First-principles data

Compound	Space group	System	Theory	Result	expt.
Mg3OsH6	P63/mmc, no. 194	-	hybrid DFT (HSE06)	calculated minimum vertical gap between the valence and conduction bands 1.48 eV	-
FeVO3	Pnma, no. 62	-	DFT (r2SCAN)	mean atomic volume 10.8 Å³/atom	-
Cs4RbAgBi2	R-3m, no. 166	-	r²SCAN+rVV10	mean atomic volume 46.2 Å³/atom	-
BaSrZrO4	C2/m, no. 12	-	DFT (r2SCAN)	mean atomic volume 16.2 Å³/atom	-
V4C2N	C2/c	no spin	DFT (r2SCAN)	ρ_calc 5.82 g/cm3; cohesive energy (E_coh) 6.33 eV/atom; total density of states (TDOS) at E_F 0.54 per eV per atom	-
manganese(III) bromide	P-31m, no. 162	-	r²SCAN+rVV10	magnetic moment per atom 1.00 μB per atom	-
tetragonal lanthanum orthoniobate	-	-	hybrid DFT (HSE06)	calculated minimum vertical gap between the valence and conduction bands 5.85 eV	LaNbO4 (C2/c): optical gap 4.35 eV (from a fit that allows for excitons, at an unstated temperature, by diffuse reflectance, on a powder)
BeCr6GeO12	R3c, no. 161	-	r²SCAN+U	magnetic moment per atom 0.00 μB per atom	-
SrNi2Ge	P63/mmc	-	DFT (r2SCAN)	mean atomic volume 19.0 Å³/atom	-
Ba4Lu2Ti2O11	Fmm2	-	hybrid DFT (HSE06)	calculated minimum vertical gap between the valence and conduction bands 4.50 eV; ρ_calc 6.55 g/cm3	-
Sr2La2CoFeO8	Pm	-	r²SCAN+U	ρ_calc 6.18 g/cm3	-
K2Ba2OTe2	I4/mmm	-	hybrid DFT (HSE06)	mean atomic volume 34.1 Å³/atom	-